formula, symmetry, case, theory, result, lab value
Cd2Hg2SeS2Te, Pm, "ε = +2% along [010], all other strain components zero", Hartree-Fock, ΔE vs. the undeformed cell 2.938 meV atom⁻¹; uniaxial tensile stress (negative in compression) 1.504 GPa, -
ZrAuZn2, F-43m, -, hybrid DFT (HSE06), calculated energy gap 0.00 eV, -
gallium(II) sulfide, R-3m, "ε = -3% along [11-20], all other strain components zero", HSE06+D3(BJ), calculated energy gap 2.37 eV, "GaS (3-layer polytype, R-3m): band gap 2.55 eV (film, room-temperature photoluminescence)"
ZrHf3C4, Cmmm, lattice parameters set to ZrTa3C4 values, DFT (r2SCAN), electron-phonon coupling constant λ 0.155; electronic mean free path at T = 300 K 32.36 nm, -